Calculated properties

We ran DFT-r2SCAN on monoclinic BaPd2S4 in P21/m, No. 11 and found that its atomic volume is 23.4 Å³/atom.
We ran r2SCAN+rVV10 on tetragonal Sc3SnO in P4/mbm, No. 127 and found that its atomic volume is 17.5 Å³/atom.
When Sc2GaTe in Cmcm is calculated with DFT-HSE06, the atomic volume is 22.5 Å³/atom.
We ran DFT-r2SCAN on monoclinic Mg(BF4)F in C2/c, No. 15 and found that its atomic volume is 11.6 Å³/atom.
When TaRuAs in Pnma is calculated with DFT-r2SCAN, the atomic volume is 15.2 Å³/atom.
Experimentally, PbO (Pbcm) has a volume of 19.22 Å³/atom (diffraction). When β-lead(II) oxide in Pbcm, No. 57 is calculated with rev-vdW-DF2, the atomic volume is 19.9 Å³/atom.
When monoclinic YFe10Si2 in C2/m, No. 12 is calculated with DFT-r2SCAN, the atomic volume is 12.9 Å³/atom.
When Sr2MgTeO6 in C2/m is calculated with DFT-r2SCAN, the atomic volume is 12.4 Å³/atom.
When TlBiP2Se6 in P21/c is calculated with r2SCAN+rVV10, the atomic volume is 26.7 Å³/atom.
When orthorhombic Lu3Os in Pnma, No. 62 is calculated with DFT-r2SCAN, the atomic volume is 24.3 Å³/atom.
We ran DFT-r2SCAN on monoclinic Y3BiS6 in P21/m, No. 11 and found that its atomic volume is 22.5 Å³/atom.
When orthorhombic CsAgCu2Cl4 in I222, No. 23 is calculated with r2SCAN+rVV10, the atomic volume is 27.4 Å³/atom.